According to BLYP, rock salt NaBr (space group Fm-3m, #225) (remark: without LO-TO splitting) has a maximum zone-center phonon frequency (no LO-TO splitting) of 106 cm-1. As measured, NaBr (Fm-3m) has a highest zone-centre phonon of 135 cm⁻¹ (film, far-infrared transmission).

At the PBE0 level, monoclinic CsLaP4O12 (space group P21, #4) shows a lattice constant a of 7.275 Å, a b-axis lattice constant of 9.352 Å, a cell length c of 8.911 Å and a β of 99.34 °.